Computed values

Task: estimate the optB88-vdW result for Ti5WMn4 (P4/mmm) (remark: doubtful: it includes the strain energy of another functional's geometry).
Answer: E_f -0.2 eV/atom

Q: What does optB88-vdW give for Al3P2As (P3m1) (4 GPa)?
A: The cell volume per atom is 21 Å3/atom.

Q: What does DFT (LDA) give for Sr2CaPBi (P4/mmm)?
A: The cell volume per atom is 34 Å3/atom.

Task: estimate the DFT-r2SCAN result for CsRbNa2SeS (Pm).
Answer: cell volume per atom 31 Å3/atom

Task: estimate the DFT-PBEsol result for FePdN2 (I-42d).
Answer: cell volume per atom 11 Å3/atom

Q: What does SevenNet-0 (machine-learned potential) give for MgSnF6 (R-3)?
A: The bulk modulus K is 18 GPa.

Task: estimate the DFT-HSE06 result for Cd4S2SeTe (C2).
Answer: computed bandgap energy 1.6 eV

Task: estimate the DFT-r2SCAN result for Co2InGe (Fm-3m).
Answer: E_f 0.2 eV/atom

Q: What does SevenNet-l3i5 (machine-learned potential) give for LuGaO3 (P63/mmc)?
A: The E_f is -2.8 eV/atom.

Q: What does evGW@r2SCAN give for β-InSe?
A: The computed bandgap energy is 1.6 eV.
Experiment gives it a band gap of 1.27 eV (300 K, optical absorption).

Task: estimate the DFT-PBEsol result for CrAu2 (Pnma) (12 GPa).
Answer: average DOS within approximately ±0.4 eV of the Fermi level 0.680 states/eV per atom and maximum local spin moment 3.218 μ_B

Task: estimate the DFT-r2SCAN result for Au2CuBi (P4/mmm).
Answer: E_f 0.1 eV/atom